Simulation summary

Within r²SCAN, TaRuRhPd in Pmmm, No. 47 is found to have a Pd 4d electron count per atom (filled states) of 9.1 and a centroid of the occupied Pd 4d PDOS (E_F = 0) of -4.01 eV.
tribasic copper chloride (Cu2(OH)3Cl) in C2/m, No. 12 was studied in r²SCAN shifted to the HSE06 gap, where its energy at which direct absorption first reaches 1 per micrometre equals 3.59 eV, its calculated optical absorption onset relative to E_g equals 0.40 eV, its energy at which direct absorption first reaches 10 per micrometre equals 4.29 eV, its direct absorption coefficient at 589 nm equals 0.00 per μm and its η_max of an ideal 0.5 μm thick solar cell (direct transitions only) equals 0.8 %.
MgCl2·2H2O in C2/m was studied in r²SCAN+rVV10 shifted to the HSE06 gap, where its refractive index n for 589 nm light polarised at 38° to the c axis equals 1.58, its n (E ∥ b, λ = 589 nm) equals 1.61 and its RI at 589 nm (vibration direction 47° from a) equals 1.66.
Within r²SCAN+rVV10, Ga4SnTe7 in Pmn21, No. 31 is found to have a Sn 5p-band center vs. VBM (occupied states) of -2.63 eV, a Te 5s electron count per atom (filled states) of 1.7, a Te 5s-band center vs. VBM (occupied states) of -10.95 eV, a Te 5p electron count per atom (filled states) of 4.2 and a Te 5p-band center vs. VBM (occupied states) of -2.50 eV.
Sc5Ni2As in I4/mcm, No. 140 was studied in r²SCAN, where its unsigned quadrupole coupling constant (QCC) of As equals 34.4 MHz and its highest zero-field quadrupole resonance frequency of the As nuclei equals 17.2 MHz.
gallium(III) nitride (GaN) in P42/mnm, No. 136 was studied in r²SCAN, where its V/N equals 11.9 Å^3/atom. In the lab, GaN (P63mc) shows a volume of 11.52 Å³/atom (diffraction).
NaZn13-type BaCu13 was studied in r²SCAN, where its ħω_p equals 5.12 eV, its v_F,rms equals 6.34 ×10⁵ m/s and its product of electrical resistivity ρ and carrier mean free path λ equals 12.6 ×10⁻¹⁶ Ω m².
TiMnPtAl in F-43m, No. 216 was studied in r²SCAN, where its m_e* equals 1.10 mₑ.
Within r²SCAN, La2Pd3Si2 in C2/m, No. 12 is found to have a CIELAB lightness of 75, a CIELAB a* (+ red, − green) of 5, a b* (CIELAB color) of 1 and a C* of 5.
LaRhBi in P-62m, No. 189 was studied in r²SCAN, where its elastic modulus c11 equals 129 GPa, its elastic modulus c12 equals 77.5 GPa, its elastic modulus c13 equals 69.6 GPa, its elastic modulus c33 equals 135 GPa and its elastic modulus c44 equals 40.7 GPa.
Li6NICl2 in C2/m, No. 12 was studied in r²SCAN, where its m_e* equals 0.44 mₑ.
Within r²SCAN, CaMg2Pd in Cmcm, No. 63 is found to have a PDOS(E_F) of calcium 3d orbitals per eV per atom of Ca of 0.61 and a PDOS(E_F) of palladium 4d orbitals per eV per atom of Pd of 0.11.
Within r²SCAN, red prussiate of potash (K3Fe(CN)6) in P21/c, No. 14 is found to have an E above hull of 118 meV per atom, a cohesive energy per atom of 5.29 eV/atom and a D_calc of 1.88 g/cm3. Measurements on K3Fe(CN)6 (monoclinic, P21/c) find a density of 1.89 g/cm³.
Ca2La2MgTi3O12 in P1, No. 1 was studied in HSE06, where its calculated minimum vertical gap between the valence and conduction bands equals 3.81 eV and its calculated E_g (with SOC) equals 3.80 eV.
Within r²SCAN+rVV10, Cs2MnTiTe4 in Fddd, No. 70 is found to have a calculated band gap E_g of 0.67 eV.
Np2BrF6 in C2/m, No. 12 was studied in r²SCAN, where its net magnetic moment μ equals 0.78 μ_B/atom.
Within r²SCAN+SOC, LaCo4Ge4 in I4/m, No. 87 is found to have a m_L(Co) with spins along the c direction of 0.038 μ_B and a cobalt orbital moment m_orb for S ∥ a of 0.035 μ_B.
MnSc2NpO8 in Cmmm, No. 65 was studied in r²SCAN, where its b-axis hole effective mass equals 18 mₑ, its hole mass along the a-axis equals 23 mₑ and its m_h* (∥ c) equals 32 mₑ.
Sr2MnO4 in I4/mmm was studied in GW (G0W0 from r²SCAN), where its calculated band gap E_g equals 2.56 eV.
Within r²SCAN, SrCaOTe in P4/nmm, No. 129 is found to have a V_zz at the Te nucleus of 1.50 ×10²¹ V/m² and an EFG asymmetry parameter η at the Te site of 0.00.
Within r²SCAN, Cs3Rb3Zn2O5 in Cm, No. 8 is found to have an E above hull of 14 meV per atom, a cohesive energy per atom of 3.01 eV/atom and a D_calc of 4.64 g/cm3.
Within r²SCAN, Zr5HgIn4 in P4/mmm, No. 123 is found to have an Im ε_inter at ħω = 3 eV of 16 and an Im ε_inter at ħω = 5 eV of 12.
Pu3O5N in C2/c, No. 15 was studied in r²SCAN, where its V/N equals 12.9 Å^3/atom.
Y4As3Te in Pmmm, No. 47 was studied in r²SCAN+rVV10, where its nearest-neighbour Y–As distance equals 2.82 Å and its nearest-neighbour Y–Te distance equals 2.95 Å.